{"compound": "tellurium diiodide (TeI₂)", "space_group": "#136", "method": "r2SCAN+D3(BJ)", "formation energy per atom [eV/atom]": -0.23}
{"compound": "B₁₂GeC₂", "space_group": "#8", "system": "-1.2% strain applied along the [001] axis", "method": "GGA-PBEsol", "remark": "doubtful", "orientationally averaged effective hole mass (harmonic average) [m₀]": 0.707}
{"compound": "MnSi", "space_group": "F-43m", "measured": "MnSi (P213): volume = 11.82 Å³/atom (diffraction)", "method": "GGA-PBEsol", "mean atomic volume [Å³ per atom]": 18.8}
{"compound": "Mn₃Co₃Pt₂", "space_group": "#99", "system": "(001) in-plane biaxial strain of +2%", "method": "r²SCAN", "remark": "not the ground state", "total magnetic moment per atom [μB per atom]": 2.27}
{"compound": "KLi6BiO6", "space_group": "R-3m", "system": "+0.5% uniaxial strain along [1-100]", "method": "GGA-PBEsol", "orientationally averaged effective hole mass (harmonic average) [m₀]": 1.693}
{"compound": "Ga₂AlN₃", "space_group": "#156", "system": "(0001) in-plane biaxial strain of -0.5%", "measured": "Ga2AlN3 (alloy, P63mc): band gap = 4.09 eV (film, photoluminescence peak)", "method": "HSE06@PBE", "theoretical band gap [eV]": 3.72}
{"compound": "Ti2Te3S", "system": "sheet", "method": "LDA", "remark": "doubtful: it includes the strain energy of another functional's geometry", "formation energy per atom [eV/atom]": -0.74}
{"compound": "GeC", "space_group": "Imm2", "method": "r2SCAN+rVV10", "remark": "doubtful", "D(E) averaged from about 0.2 eV below to about 0.2 eV above E_F [states/eV per atom]": 0.293}
{"compound": "Ir6Pt", "space_group": "R-3m", "system": "+0.5% uniaxial strain along [0001]", "method": "PET-OMat-S (machine-learned potential)", "strain energy [meV per atom]": 0.536, "uniaxial stress (tension positive) [GPa]": 2.390}
{"compound": "ordered In₀.₄Ga₀.₆Sb", "space_group": "#160", "method": "LDA", "mean atomic volume [Å³ per atom]": 30.2}
{"compound": "PTaO₄", "space_group": "#65", "system": "+3% strain applied along the [010] axis", "method": "GGA-PBEsol", "lowest zone-centre optic mode frequency (negative when imaginary) [cm-1]": 167.9}
{"compound": "NbMoS₃Se", "system": "2D form, strained +1% along both in-plane axes", "method": "GFN1-xTB (tight binding)", "D(E) averaged from about 0.2 eV below to about 0.2 eV above E_F [states/eV per atom]": 0.897, "strain energy [meV per atom]": 2.157, "average in-plane stress (tensile positive) [N/m]": 0.788}
{"compound": "Pt₂NiCuAl₅", "space_group": "#156", "method": "GGA-PBEsol", "lattice parameter a [Å]": 4.043, "cell parameter along the c axis [Å]": 10.24, "ρ [g/cc]": 7.413, "mean nearest-neighbour distance [Å]": 2.459, "shortest Ni–X distance (X in the first shell) [Å]": 2.383, "distance from Ni to its farthest first-shell neighbor [Å]": 2.943}
{"compound": "MgIr₂O₄", "space_group": "#227", "method": "MACE-MPA-0 (machine-learned potential)", "lowest zone-centre optic mode frequency (negative when imaginary) [cm-1]": 101.6}
{"compound": "ordered GeS₀.₂₅Se₀.₇₅", "space_group": "#123", "method": "GGA-PBEsol", "isotropic shear modulus μ (Hill approximation) [GPa]": 50.49, "E_VRH [GPa]": 121.4, "elastic tensor component C11 [GPa]": 132.6, "elastic tensor component C12 [GPa]": 64.73, "elastic tensor component C13 [GPa]": 6.58, "elastic tensor component C33 [GPa]": 191.1}
{"compound": "TiSi2O6", "space_group": "C222", "system": "-1% biaxial strain in the (001) plane", "method": "PET-OMAD-S (machine-learned potential)", "mean atomic volume [Å³ per atom]": 15.6}
{"compound": "samarium monosulfide (SmS)", "space_group": "#225", "method": "r2SCAN+rVV10", "total magnetic moment per atom [μB per atom]": 2.92}
{"compound": "Pb₂SnHfO₆", "space_group": "#123", "method": "MACE-MPA-0 (machine-learned potential)", "lowest zone-centre optic mode frequency (negative when imaginary) [cm-1]": -139.5}
{"compound": "triiron aluminide (Fe₃Al)", "space_group": "#194", "system": "pressurized to 12 GPa", "measured": "Fe3Al (DO3, Fm-3m): density = 6.72 g/cm³ (listed for Cr-containing Fe3Al (about 5% Cr, minor Mo, Nb, Zr, B))", "method": "GGA-PBEsol", "remark": "doubtful", "ρ [g/cc]": 7.372}
{"compound": "RbAgF3", "space_group": "Pm-3m", "system": "started as Pm-3m", "method": "SevenNet-0 (machine-learned potential)", "bulk elastic modulus [GPa]": 42}
{"compound": "RuCo₃GeSi₃", "space_group": "#146", "system": "(0001) in-plane biaxial strain of +1.5%", "method": "GGA-PBEsol", "total magnetic moment per atom [μB per atom]": 0.10}
{"compound": "wurtzite GaP", "space_group": "P63mc", "system": "+1.6% biaxial strain in the (10-10) plane, other dimensions held", "measured": "unstrained GaP (F-43m): electron mass = 0.35 m_e (298 K)", "method": "LDA", "CBM effective mass [m₀]": 0.11}
{"compound": "PbCaTi₂O₆", "space_group": "#121", "method": "GGA-PBE", "remark": "doubtful: it includes the strain energy of another functional's geometry", "formation energy per atom [eV/atom]": -2.66}
{"compound": "Hf₂V", "space_group": "#164", "system": "pressurized to 1 GPa", "method": "GGA-PBE", "mean atomic volume [Å³ per atom]": 19.7}